Calculated properties

compound & symmetry & theory & remark & result & experiment \\
\hline
Mg$_5$CdS$_6$ & P3m1 & r2SCANh & - & theoretical smallest direct gap 3.58 eV; density 2.56 g/cm3; signed distance to the hull of all other phases (positive above) 22 meV atom⁻¹ & - \\
TlFeCl3F & Pm & HSE06 & - & theoretical smallest direct gap 3.29 eV; density 3.52 g/cm3 & - \\
RbTlBr$_3$ & P2$_1$/c & HSE06 & - & theoretical smallest direct gap 1.91 eV & - \\
Rb$_2$Ba$_2$(O$_2$)$_3$ & I2$_1$3 & HSE06 & - & theoretical smallest direct gap 4.67 eV & - \\
LuMnZrF$_9$ & P3m1 & r2SCAN & - & theoretical smallest direct gap 3.27 eV & - \\
Ti$_5$Se$_4$S$_2$Cl$_8$ & P3 & HSE06 & - & theoretical smallest direct gap 0.77 eV & - \\
BaNa$_2$GeTe$_4$ & No. 121 & HSE06 & - & theoretical smallest direct gap 0.72 eV & - \\
RbCuO & I4/mmm & HSE06 & - & theoretical smallest direct gap 2.78 eV & - \\
SrHf(BO3)2 & R-3c & HSE06 & - & theoretical smallest direct gap 7.14 eV & - \\
ordered CuGa$_{0.5}$Al$_{0.5}$S$_2$ & P$\bar{4}$m2 & r2SCANh & - & theoretical smallest direct gap 2.04 eV; density 3.96 g/cm3 & - \\
Cd(OH)Br & P6$_3$mc & HSE06 & - & theoretical smallest direct gap 2.89 eV & - \\
CsHAs2O6 & I-4 & HSE06 & - & theoretical smallest direct gap 5.53 eV & - \\
TlNdS$_2$ & R$\bar{3}$m & HSE06 & 4f levels left out & theoretical smallest direct gap 3.04 eV; theoretical electronic band gap E$_g$ with SOC included 2.26 eV & - \\
Cs$_2$RbAlBr$_6$ & Fm$\bar{3}$m & HSE06 & - & theoretical smallest direct gap 4.67 eV & - \\
Ac$_4$BiO$_4$Br & Cm & r2SCANh & - & theoretical smallest direct gap 2.11 eV; density 7.95 g/cm3; signed distance to the hull of all other phases (positive above) 45 meV atom⁻¹ & - \\
Rb$_2$NaMoCl$_6$ & P$\bar{6}$m2 & r2SCAN & - & theoretical smallest direct gap 2.44 eV & - \\
AgBaErS$_3$ & C2/m & HSE06 & 4f levels left out & theoretical smallest direct gap 1.81 eV & - \\
rhombohedral ZnIn$_2$S$_4$ & - & HSEsol & - & theoretical smallest direct gap 1.11 eV; density 4.47 g/cm3 & band gap = 2.99 eV (single crystal, 91 K, optical absorption), density = 4.38 g/cm³ ((III)a layered polytype) \\
V$_2$OF$_5$ & C2 & r2SCAN+U & - & theoretical smallest direct gap 1.24 eV & - \\
CsCaThCl$_7$ & Cmcm & HSE06 & - & theoretical smallest direct gap 5.17 eV & - \\
FeCl$_3$ & Im$\bar{3}$ & r2SCAN+U+rVV10 & - & theoretical smallest direct gap 2.04 eV & - \\
RuBr$_2$F$_2$ & Cmmm & HSE06 & - & theoretical smallest direct gap 2.32 eV & - \\
LiFeP & P4/nmm & HSE06 & - & theoretical smallest direct gap 1.08 eV & - \\
half-Heusler ZrIrAs & F-43m & HSE06 & - & theoretical smallest direct gap 1.06 eV & - \\
Ac$_2$NiMnO$_6$ & R$\bar{3}$ & B3LYP & - & theoretical smallest direct gap 3.81 eV; density 8.84 g/cm3 & - \\
NaSrAs & P$\bar{6}$2m & HSE06 & - & theoretical smallest direct gap 1.55 eV & - \\
monoclinic Cu$_2$GeS$_3$ & Cc & HSE06 & - & theoretical smallest direct gap 0.95 eV & band gap = 1.59 eV (exciton photoluminescence) \\
KAg$_3$ZnS$_3$ & P$\bar{6}$c2 & HSE06 & - & theoretical smallest direct gap 1.72 eV & - \\
CsIn$_5$S$_8$ & C2/m & r2SCAN & - & theoretical smallest direct gap 1.98 eV & - \\
α-NaFeO2-type SrHfN2 & R-3m & r2SCANh & - & theoretical smallest direct gap 1.83 eV; theoretical electronic band gap E$_g$ with SOC included 1.15 eV; density 8.58 g/cm3; signed distance to the hull of all other phases (positive above) 14 meV atom⁻¹ & - \\
ZrCuSiAs-type LaZnAsO & - & r2SCAN & - & theoretical smallest direct gap 0.88 eV & band gap = 1.5 eV (tetragonal ZrCuSiAs-type, quoted from earlier work) \\
Lu$_3$O$_4$I & Cmcm & PBE & - & theoretical smallest direct gap 3.69 eV & - \\